Computed values

We ran PBEsol on B1 lithium chloride and found that its Hill-averaged shear modulus GH is 23.84 GPa, its Young's modulus E in the Hill approximation is 58.38 GPa, its elastic stiffness constant C11 is 63.92 GPa, its elastic stiffness constant C12 is 20.96 GPa and its elastic stiffness constant C44 is 25.57 GPa. In experiments on it, the shear modulus is 19.23 GPa (NaCl structure, polycrystal, 298 K, Voigt-Reuss-Hill average of single-crystal constants, from single-crystal elastic constants), the Young's modulus is 47.97 GPa (NaCl structure, polycrystal, 298 K, Voigt-Reuss-Hill average of single-crystal constants, from single-crystal elastic constants), the C11 is 49.4 GPa (single crystal, 300 K), the C12 is 23.1 GPa (single crystal, 300 K) and the C44 is 24.95 GPa (single crystal, 295 K).
We ran LDA on tetragonal ordered Sr0.5Ca0.5ZrO3 (space group No. 121) (remark: doubtful) and found that its orientationally averaged effective hole mass (harmonic average) is 0.916 mₑ.
When tetragonal ordered CdTe0.5Se0.5 (space group No. 115) ((001) biaxial strain, ε = -3%) is calculated with mBJ, the calculated min. direct gap is 1.509 eV.
When GeSi3O8 (space group C2) (at 16 GPa) is calculated with SevenNet-l3i5 (machine-learned potential), the wavenumber of the lowest-lying optical phonon at the Brillouin zone centre (negative if imaginary) is 79.50 cm^-1.
When cubic ordered In0.75Ga0.25P (space group No. 215) is calculated with PET-OMat-S (machine-learned potential), the B0 is 63 GPa.
When hexagonal TaWN2 (space group No. 187) is calculated with PBEsol, the density of states within about 0.2 eV of the Fermi energy is 0.398 states/eV per atom and the mean carrier speed at the Fermi energy is 5.828 10⁵ m/s.
We ran SevenNet-0 (machine-learned potential) on rhombohedral Bi2FeAlO6 (space group No. 146) (remark: not the ground state) and found that its wavenumber of the lowest-lying optical phonon at the Brillouin zone centre (negative if imaginary) is 75.78 cm^-1.
When rhombohedral LaPt2Si (space group No. 166) ([11-20] axis strained by +2%, remaining dimensions unchanged) is calculated with PBE, the density of states within about 0.2 eV of the Fermi energy is 0.453 states/eV per atom, the mean carrier speed at the Fermi energy is 6.217 10⁵ m/s, the strain energy per atom is 4.762 meV atom⁻¹ and the applied uniaxial stress (σ > 0 for tension) is 3.556 GPa.
We ran r2SCAN on TiTaMoSi6 (space group P2) and found that its ρ_calc is 6.542 g/cc, its avg. NN distance rNN is 2.533 angstrom, its a-axis lattice constant is 4.705 angstrom, its b is 6.500 angstrom, its c lattice constant is 4.716 angstrom and its angle between the a and c axes of the conventional cell is 119.8 °.
We ran PW91 on a sheet of Bi2ScSbTe6 and found that its calculated min. direct gap is 1.282 eV.
We ran rev-vdW-DF2 on tetragonal PbSnO3 (lead metastannate) (space group No. 99) (remark: doubtful) and found that its calculated min. direct gap is 1.979 eV. Measurements on PbSnO3 (Fd-3m) find a band gap of 2.8 eV (powder, UV-vis diffuse reflectance).
When Sr2TiMnO6 (space group Fm-3m) (+2.4% biaxial strain in the (001) plane, other dimensions held) is calculated with LDA (remark: doubtful), the conduction-band effective mass is 0.52 mₑ.
When a sheet of HfVS4 is calculated with PBEsol, the net spin moment is 0.17 μB per atom.
We ran revTPSS on Al4SbAs3 (space group P-43m) (+2.25% biaxial strain in the (001) plane) and found that its cell volume per atom is 25.0 Å³/atom.
We ran RPBE on monoclinic BaMgF2Cl2 (space group No. 8) and found that its heat of formation is -2.98 eV atom⁻¹.
When rhombohedral ordered NaCl0.5I0.5 (space group No. 166) is calculated with HSE06@PBE, the calculated min. direct gap is 4.213 eV.
We ran r²SCAN+SOC on a sheet of ordered MoTe1.5S0.5 (remark: doubtful) and found that its E_vac − E_CBM is 3.76 eV.
When tetragonal CdTeMoO6 (space group No. 113) ((001) biaxial strain, ε = -3%) is calculated with GLLB-SC, the orientationally averaged effective hole mass (harmonic average) is 3.302 mₑ.
When rhombohedral EuB2ZrO6 (space group No. 167) is calculated with PBE+U, the a-axis lattice constant is 5.074 angstrom and the c lattice constant is 33.99 angstrom.
When a sheet of TiGePTe2 (both in-plane lattice constants changed by +2%) is calculated with r2SCAN (remark: doubtful), the workfunction is 5.14 eV.
When orthorhombic SrNiGa3 (space group No. 63) is calculated with PBE, the net spin moment is 0.00 μB per atom.
When Ni2AuAg (space group Pmm2) is calculated with PBE, the calculated Eg is 0.00 eV.
When tetragonal Ta4Ag (space group No. 139) is calculated with SevenNet-l3i5 (machine-learned potential) (remark: doubtful: it relaxed to a cell whose proportions differ from the given one's by over 8%), the B0 is 199 GPa.
We ran PBE on WMoN2 (space group P-3m1) (-0.5% biaxial strain in the (0001) plane) and found that its density of states within about 0.2 eV of the Fermi energy is 0.450 states/eV per atom, its mean carrier speed at the Fermi energy is 7.228 10⁵ m/s, its strain energy per atom is 1.090 meV atom⁻¹ and its mean in-plane stress σ∥ (positive = tensile) is -3.377 GPa.